Crystal; Symmetry; Functional; Calculated electronic band gap [eV]; experimental value
FrAu3Se2; P-3m1; DFT-HSE06; 2.6; -
YAuO2; P63/mmc; DFT-HSE06; 3.6; -
Sc4Ga3Al; Pmm2; DFT-r2SCAN; 0.0; -
TiNbO4; P21/c; DFT-HSE06; 1.0; -
Li2SrMgCl6; R3; DFT-HSE06; 6.9; -
LaCeSe2F2; P4mm; DFT-HSE06; 1.9; -
Bi3ScO6; R-3; DFT-HSE06; 3.5; -
NiPdTe; Pnma; DFT-HSE06; 0.0; -
Ba5Al3F19; I4/m; DFT-HSE06; 9.3; -
LiYCu2P2; P-3m1; DFT-HSE06; 0.0; -
Na4Sn3F10; C2/c; DFT-HSE06; 4.2; -
Sr2CdRhO6; P21/c; DFT-HSE06; 1.6; -
Ga2CrNpO8; Cmmm; DFT-r2SCAN; 0.7; -
Cu12Mo3O16(SO4)5; Pm; DFT-HSE06; 2.9; -
CaCoIn6; P4/mmm; DFT-r2SCAN; 0.0; -
Rb2CoAgH6; P-3m1; DFT-HSE06; 3.6; -
Rb3La3NpO8; R-3m; DFT-HSE06; 3.1; -
Sn2Ge4Te7; R-3m; DFT-HSE06; 0.0; -
C15H21N2P; P-1; DFT-HSE06; 4.4; -
NaMoP2O7; P21/c; DFT-HSE06; 4.1; -
BaAcGaS4; P21/m; r2SCAN+rVV10; 2.2; -
Y2Ni2Zn15; R-3m; DFT-r2SCAN; 0.0; -
Zn(NH3)2Cl; C2/c; r2SCAN+rVV10; 0.0; -
Sc2AlCrO6; R3; DFT-HSE06; 5.2; -
CaCuMg6O8; P4/mmm; DFT-HSE06; 0.8; -
Ba7Zr(BO3)6; R-3; DFT-HSE06; 5.7; -
Ti3VIr; Pm-3m; DFT-r2SCAN; 0.0; -
CaNiGe; I41md; DFT-HSE06; 0.0; -
Y3PtGa3; C2/m; DFT-r2SCAN; 0.0; -
Ba2NiTe4O10Cl2; P-1; DFT-HSE06; 4.5; -
VSbO5; C2/c; DFT-HSE06; 3.5; -
Mg3N2; Ia-3; GW (G₀W₀@r2SCAN); 3.3; band gap 2.8 eV